Computed values

| Crystal | Space group | System | Theory | Remark | Result | observed |
|---|---|---|---|---|---|---|
| monoclinic Ca1 O6 V2 | C2/m | - | r2SCAN | - | lattice parameter along the a axis 10.14 angstrom; unit-cell edge length b 3.636 angstrom; lattice parameter c 7.133 angstrom; density 3.089 g/cm^3; mean distance to the closest neighbouring atom 1.774 angstrom; conventional unit-cell parameter β 103.4 deg | a = 10.049, b = 3.671, c = 7.033 Å (powder XRD, on the paper's own axes) |
| orthorhombic As1 Ga1 In1 P1 | Pmm2 | - | r2SCAN | - | lattice parameter along the a axis 4.067 angstrom; unit-cell edge length b 4.079 angstrom; lattice parameter c 11.65 angstrom; density 4.992 g/cm^3; mean distance to the closest neighbouring atom 2.481 angstrom | - |
| Ba2Y2LiAg3 | I4mm | -0.5% uniaxial strain along [001] | r2SCAN | - | lattice parameter along the a axis 5.426 angstrom; lattice parameter c 15.71 angstrom; density 5.623 g/cm^3; mean distance to the closest neighbouring atom 3.183 angstrom; smallest first-neighbour distance of silver 3.045 angstrom; distance from Ag to its farthest first-shell neighbor 3.840 angstrom | - |
| fluorite-type PtSn2 | Fm-3m | - | r2SCAN | - | lattice parameter along the a axis 6.484 angstrom; density 10.54 g/cm^3; mean distance to the closest neighbouring atom 2.808 angstrom | a = 6.432 Å (polycrystal, Guinier powder XRD) |
| trigonal C1 Ga1 Nb1 Ti1 | P-3m1 | - | r2SCAN | - | lattice parameter along the a axis 3.099 angstrom; lattice parameter c 13.51 angstrom; density 6.575 g/cm^3; mean distance to the closest neighbouring atom 2.312 angstrom | - |
| MgScCu2 | Fm-3m | - | r2SCAN | - | lattice parameter along the a axis 6.348 angstrom; density 5.099 g/cm^3; mean distance to the closest neighbouring atom 2.749 angstrom; smallest first-neighbour distance of copper 2.749 angstrom; distance from Cu to its farthest first-shell neighbor 2.749 angstrom | - |
| TiIrCuGa | F-43m | - | r2SCAN | - | lattice parameter along the a axis 6.067 angstrom; density 11.10 g/cm^3; mean distance to the closest neighbouring atom 2.627 angstrom | - |
| Ge7Si9 | R3m | - | r2SCAN | - | lattice parameter along the a axis 3.916 angstrom; lattice parameter c 76.71 angstrom; density 3.723 g/cm^3; mean distance to the closest neighbouring atom 2.384 angstrom | - |
| AgGaBr2I2 | P1 | - | r2SCAN | - | lattice parameter along the a axis 6.325 angstrom; unit-cell edge length b 6.358 angstrom; lattice parameter c 7.046 angstrom; density 4.335 g/cm^3; mean distance to the closest neighbouring atom 2.492 angstrom; Ga–neighbour distance averaged over the 4 closest atoms 2.460 angstrom | - |
| monoclinic Fe5 Mn1 | P2/m | - | PBEsol | - | lattice parameter along the a axis 3.941 angstrom; unit-cell edge length b 2.766 angstrom; lattice parameter c 6.242 angstrom; density 8.593 g/cm^3; mean distance to the closest neighbouring atom 2.407 angstrom; Mn–neighbour distance averaged over the 8 closest atoms 2.408 angstrom | - |
| monoclinic Ca1 O4 Rb2 Th1 | P2/m | +1.2% biaxial strain in the (010) plane | r2SCAN | - | lattice parameter along the a axis 6.248 angstrom; unit-cell edge length b 3.640 angstrom; lattice parameter c 6.928 angstrom; density 5.606 g/cm^3; mean distance to the closest neighbouring atom 2.499 angstrom; smallest first-neighbour distance of thorium 2.290 angstrom | - |
| trigonal Al1 B1 N2 | P3m1 | +1% biaxial strain in the (0001) plane | r2SCAN | - | lattice parameter along the a axis 2.886 angstrom; lattice parameter c 4.632 angstrom; density 3.271 g/cm^3; mean distance to the closest neighbouring atom 1.647 angstrom; smallest first-neighbour distance of aluminum 1.805 angstrom; distance from Al to its farthest first-shell neighbor 1.884 angstrom | - |
| orthorhombic Cu2 S2 Si1 Te1 | Imm2 | at 16 GPa | r2SCAN | - | lattice parameter along the a axis 3.714 angstrom; unit-cell edge length b 10.69 angstrom; lattice parameter c 5.239 angstrom; density 5.538 g/cm^3; mean distance to the closest neighbouring atom 2.167 angstrom; smallest first-neighbour distance of sulfur 2.066 angstrom | - |
| BaCuAlSi2 | I-4m2 | - | r2SCAN | - | lattice parameter along the a axis 4.391 angstrom; lattice parameter c 10.29 angstrom; density 4.752 g/cm^3; mean distance to the closest neighbouring atom 2.699 angstrom | - |
| NaAsTe2 | R3m | - | r2SCAN | - | lattice parameter along the a axis 4.181 angstrom; lattice parameter c 23.01 angstrom; density 5.049 g/cm^3; mean distance to the closest neighbouring atom 3.000 angstrom | - |
| tetragonal K2 O4 U1 | I4/mmm | - | r2SCAN | - | lattice parameter along the a axis 4.340 angstrom; lattice parameter c 13.20 angstrom; density 5.078 g/cm^3; mean distance to the closest neighbouring atom 2.212 angstrom | a = 4.332, c = 13.188 Å (powder, 295 K, X-ray diffraction) |
| tetragonal Bi2 O8 Sb1 V1 | I-4 | at 20 GPa | r2SCAN | - | lattice parameter along the a axis 5.085 angstrom; lattice parameter c 10.91 angstrom; density 8.463 g/cm^3; mean distance to the closest neighbouring atom 1.873 angstrom; smallest first-neighbour distance of bismuth 2.284 angstrom; distance from Bi to its farthest first-shell neighbor 2.428 angstrom | - |
| skippenite (Bi2Se2Te) | R-3m | at 1.5 GPa | r2SCAN+D3(BJ) | - | lattice parameter along the a axis 4.201 angstrom; lattice parameter c 29.08 angstrom; density 7.886 g/cm^3; mean distance to the closest neighbouring atom 2.927 angstrom; smallest first-neighbour distance of selenium 2.856 angstrom; distance from Se to its farthest first-shell neighbor 2.856 angstrom | Bi2Se2Te (tetradymite structure, R-3m) at ambient pressure: density 7.94 g/cm³ (from X-ray cell); Bi2Se2Te (tetradymite type, R-3m) at ambient pressure: a = 4.218, c = 29.24 Å |
| orthorhombic Co3 Ga2 Ge1 | Cmmm | - | r2SCAN | - | lattice parameter along the a axis 4.045 angstrom; unit-cell edge length b 12.15 angstrom; lattice parameter c 2.858 angstrom; density 9.193 g/cm^3; mean distance to the closest neighbouring atom 2.448 angstrom; smallest first-neighbour distance of cobalt 2.417 angstrom | - |
| rhombohedral ordered AlP0.75As0.25 | R3m | at 2 GPa | r2SCAN | - | lattice parameter along the a axis 3.876 angstrom; lattice parameter c 37.99 angstrom; density 2.779 g/cm^3; mean distance to the closest neighbouring atom 2.361 angstrom; smallest first-neighbour distance of arsenic 2.401 angstrom; distance from As to its farthest first-shell neighbor 2.433 angstrom | - |
| trigonal Mo3 Se2 Te6 Ti1 | P3m1 | -1% uniaxial strain along [1-100] | r2SCAN+rVV10 | - | lattice parameter along the a axis 3.504 angstrom; lattice parameter c 27.70 angstrom; density 7.051 g/cm^3; mean distance to the closest neighbouring atom 2.661 angstrom; smallest first-neighbour distance of titanium 2.526 angstrom; distance from Ti to its farthest first-shell neighbor 2.781 angstrom | - |
| orthorhombic Al2 As2 In1 P1 | Imm2 | at 0.5 GPa | r2SCAN | - | lattice parameter along the a axis 4.059 angstrom; unit-cell edge length b 12.12 angstrom; lattice parameter c 5.739 angstrom; density 4.112 g/cm^3; mean distance to the closest neighbouring atom 2.420 angstrom; smallest first-neighbour distance of aluminum 2.358 angstrom | - |
| monoclinic BaCO3 | - | - | r2SCAN | - | lattice parameter along the a axis 4.553 angstrom; unit-cell edge length b 5.298 angstrom; lattice parameter c 6.883 angstrom; density 4.176 g/cm^3; mean distance to the closest neighbouring atom 1.572 angstrom; conventional unit-cell parameter β 109.1 deg | BaCO3 (Pnma): density 4.3 g/cm³ (288 K) |
| cubic Co1 Ge1 Mn2 | F-43m | - | r2SCAN | doubtful: the run may have ended in a false, metastable or unconverged electronic or spin state | lattice parameter along the a axis 5.951 angstrom; density 7.610 g/cm^3; mean distance to the closest neighbouring atom 2.577 angstrom; smallest first-neighbour distance of cobalt 2.577 angstrom; distance from Co to its farthest first-shell neighbor 2.577 angstrom | a = 5.8 Å (polycrystal, powder XRD) |